Computed values

| Compound | Symmetry | System | expt. | Functional | Remark | Result |
|---|---|---|---|---|---|---|
| BaPb$_3$F$_8$ | No. 221 | - | - | r2SCAN meta-GGA | - | calculated band gap 4.97 eV |
| NaSbSe$_2$ | No. 166 | (11-20) biaxial strain, ε = +1.5% | - | HSE06 hybrid DFT | - | volume per atom 26.4 A^3/atom |
| Li$_2$CaMgBrCl$_5$ | No. 1 | - | - | r2SCAN meta-GGA | doubtful | orientationally averaged effective hole mass (harmonic average) 2.047 m0 |
| GdSiO | No. 12 | under uniaxial strain of +1% in the [11-20] direction | - | r2SCAN meta-GGA | - | magnetic moment 0.00 Bohr magnetons per atom |
| ordered In$_{0.8}$Ga$_{0.2}$P$_{0.4}$Sb$_{0.6}$ | No. 160 | - | - | PET-OMAD-S (machine-learned potential) | - | enthalpy of formation -0.10 eV/atom |
| tetragonal HK2RbTe | No. 123 | - | - | DFT (PBEsol) | - | bulk modulus B 16 GPa |
| Ba$_2$Ag$_2$S$_2$Se | No. 12 | biaxially strained by +3% in the (001) plane, cell otherwise fixed | - | DFT-LDA | - | calculated smallest direct gap 0.936 eV |
| ScTa$_5$ | No. 65 | - | - | DFT-LDA | - | mean density of states in a window of roughly ±0.2 eV centred on E$_F$ 1.496 states/eV per atom |
| NbRh | No. 10 | - | NbRh (P4/mmm): volume = 15.38 Å³/atom (diffraction) | HISS | - | volume per atom 15.4 A^3/atom |
| Ga$_3$BN$_2$P$_2$ | No. 115 | - | - | DFT (PBEsol) | - | θ$_D$ from the mean sound velocity 607.5 K |
| ordered Sc$_{0.5}$Ga$_{0.25}$Al$_{0.25}$N | No. 10 | under uniaxial strain of +1% in the [100] direction | - | r2SCAN meta-GGA | - | a 5.305 angstrom; b-axis lattice constant 3.068 angstrom; unit-cell edge length c 5.351 angstrom; D$_{calc}$ 4.936 g/cc; average nearest-neighbor distance 2.136 angstrom; shortest Sc nearest-neighbour distance 2.197 angstrom |
| Pt | No. 166 | - | Pt (Fm-3m): volume = 15.09 Å³/atom (diffraction) | SOGGA | - | volume per atom 14.9 A^3/atom |
| ordered Ga$_{0.5}$Al$_{0.5}$BAs$_2$ | No. 8 | - | - | r2SCAN meta-GGA | - | orientationally averaged effective hole mass (harmonic average) 0.200 m0 |
| Bi$_3$SbSi$_2$O$_{10}$ | No. 1 | - | - | DFT (PBEsol) | - | volume per atom 13.7 A^3/atom |
| NbMo$_2$RuN$_4$ | No. 156 | - | - | HSE12s | - | mean density of states in a window of roughly ±0.2 eV centred on E$_F$ 0.419 states/eV per atom |
| RbBaSb | P63/mmc | - | - | MACE-MPA-0 (machine-learned potential) | - | enthalpy of formation -0.77 eV/atom |